| crystal | space group | case | expt. | method | average volume per atom [Å³/atom] |
|---|---|---|---|---|---|
| ScTe | P4/nmm | - | ScTe (P63/mmc): volume 24.71 Å³/atom (293 K, diffraction) | SCAN+rVV10 | 25.1 |
| β-MoB | Cmcm | (001) biaxial strain, ε = -0.8% | unstrained MoB (I41/amd): volume 10.23 Å³/atom (diffraction) | MACE-MPA-0 (machine-learned potential) | 10.3 |